First-principles data

Formula	Space group	experiment	Method	Result
CoFeBrCl4	C2/m	-	HSE06	calculated least direct gap 2.34 eV
Li2NpO6Rh	P21/c, No. 14	-	HSE06	calculated least direct gap 1.22 eV
C15H14INO	P21, No. 4	-	HSE06	calculated least direct gap 3.51 eV; calculated band gap with spin-orbit coupling 3.49 eV; calculated least direct gap with spin-orbit coupling 3.50 eV
Be3Te4Zn	P-43m, No. 215	-	GW (G0W0@r2SCAN)	calculated least direct gap 3.16 eV; quasiparticle weight at valence top 0.80; quasiparticle weight at conduction bottom 0.81; calculated band gap with spin-orbit coupling 2.88 eV; calculated least direct gap with spin-orbit coupling 2.88 eV
C24H22N4O8S2	P-1, No. 2	-	HSE06	calculated least direct gap 3.48 eV; calculated band gap with spin-orbit coupling 3.47 eV
Bi2Br7Tl	P-1, No. 2	-	r2SCAN+rVV10	calculated least direct gap 3.11 eV; calculated band gap with spin-orbit coupling 2.25 eV
AlCaIrO6	P-31c, No. 163	-	HSE06	calculated least direct gap 0.63 eV
KNiP3O9	R3	-	HSE06	calculated least direct gap 6.21 eV
Cs2LiVO4	Cmc21	band gap 3.7 eV (orthorhombic Cmc21, powder, UV-vis-NIR diffuse reflectance)	HSE06	calculated least direct gap 5.70 eV; calculated band gap with spin-orbit coupling 5.63 eV
Br6Cu2K2Pd	C2/m, No. 12	-	HSE06	calculated least direct gap 1.81 eV; calculated band gap with spin-orbit coupling 1.66 eV
CrMg2O6Sb	P21/m, No. 11	-	r2SCAN+U	calculated least direct gap 2.35 eV; calculated band gap with spin-orbit coupling 2.35 eV
Ca3PZn	Pnma, No. 62	-	HSE06	calculated least direct gap 0.25 eV
Ca2GaS5Sc	Cmc21, No. 36	-	HSE06	calculated least direct gap 2.92 eV; calculated band gap with spin-orbit coupling 2.76 eV
ordered Cd0.2Zn0.8Se	P3m1, No. 156	Cd0.2Zn0.8Se (alloy, zincblende, F-43m): band gap 2.37 eV (film, 300 K, spectroscopic ellipsometry)	HSE06	calculated least direct gap 1.84 eV; calculated band gap with spin-orbit coupling 1.70 eV; calculated least direct gap with spin-orbit coupling 1.70 eV
C16H9NO2S	P-1, No. 2	-	HSE06	calculated least direct gap 3.06 eV; calculated band gap with spin-orbit coupling 2.96 eV
H7LiO16S4	P1, No. 1	-	HSE06	calculated least direct gap 8.20 eV; calculated band gap with spin-orbit coupling 8.15 eV